crystal, space group, system, observed, theory, remark, highest-frequency Γ mode without LO–TO splitting [cm-1]
orthorhombic Zn₃SeTe₂, Imm2, -, -, GGA-PBEsol, without LO-TO splitting, 214
tetragonal RbKCa₂As₂, P4mm, -, -, PET-OMat-S (machine-learned potential), without LO-TO splitting, 214
monoclinic Cs₄AuI₂Cl, P2/m, -, -, GGA-PBEsol, without LO-TO splitting, 95
trigonal TiSnS₄, P3m1, "under biaxial strain of -3% in the (0001) plane, other dimensions fixed", -, rVV10, without LO-TO splitting, 373
orthorhombic Ta₂MoSi₆, C222, -, -, PET-OMat-S (machine-learned potential), without LO-TO splitting, 415
monoclinic InAlSe₂, C2/m, at the lattice parameters of InAlS₂, -, GGA-PBEsol, without LO-TO splitting, 474
tetragonal HfIr, P4/mmm, -, -, HSE, without LO-TO splitting, 136
cubic V₃In, Pm3̄n, under 6 GPa pressure, -, MACE-MPA-0 (machine-learned potential), without LO-TO splitting, 209
cubic Mg₂SiSe₄, Fd3̄m, -, -, r²SCAN+D3(BJ), without LO-TO splitting, 404
orthorhombic MoW₃N₄, Amm2, -, -, PET-OMAD-S (machine-learned potential), without LO-TO splitting, 533
rhombohedral ScInAl₂N₄, R3̄m, under 7.5 GPa pressure, -, r²SCAN, without LO-TO splitting, 769
In2Ga3As2Sb3, R3m, -, -, SevenNet-0 (machine-learned potential), without LO-TO splitting, 197
rhombohedral PbSnTe₂, R3m, -1.2% uniaxial deformation along [11̄00], "unstrained Pb0.5Sn0.5Te (alloy, cubic rocksalt, Fm-3m): highest zone-centre phonon 41.13 cm⁻¹ (300 K, inelastic neutron scattering)", CHGNet 0.3.0 (machine-learned potential), without LO-TO splitting, 98
NiB, Cmcm, +4.5% shear strain between [010] and [100], -, MACE-MPA-0 (machine-learned potential), without LO-TO splitting, 695
orthorhombic copper(II) selenide, Pmmn, at the lattice parameters of CuTe, "unstrained CuSe (hexagonal CuSe, P63/mmc): highest zone-centre phonon 262 cm⁻¹ (powder, micro-Raman spectroscopy)", LDA, without LO-TO splitting, 241
tetragonal Rb₂CaMgAs₂, P4̄m2, at the lattice parameters of Rb₂CaMgSb₂, -, SOGGA, without LO-TO splitting, 218
trigonal Ba₃Hf₂PbO₉, P3̄m1, -, -, SevenNet-l3i5 (machine-learned potential), without LO-TO splitting, 762
cubic MoSi, Pm3̄m, -, -, r²SCAN, without LO-TO splitting, 284
K3SbTe4, I-43m, -, -, PET-OMat-S (machine-learned potential), without LO-TO splitting, 180
In4GeSb2S, I-42m, -, -, PET-MAD-S 1.6 (machine-learned potential), without LO-TO splitting, 218
rhombohedral PbHg₃S₂Te₂, R3m, -, -, LDA, "doubtful: differences from other cells or methods may come from unequal k-meshes, smearings or other settings; without LO-TO splitting", 245
CdAlSbS, R3m, -, -, MACE-MPA-0+D3(BJ) (machine-learned potential), without LO-TO splitting, 394
tetragonal BaYNi₂Si₂, P4mm, -, -, r²SCAN, doubtful: it relaxed to a cell whose proportions differ from the given one's by over 8%; without LO-TO splitting, 346
rhombohedral Cd₄Zn₃S₅Te₂, R3m, under 3 GPa pressure, -, PET-MAD-S 1.6 (machine-learned potential), without LO-TO splitting, 338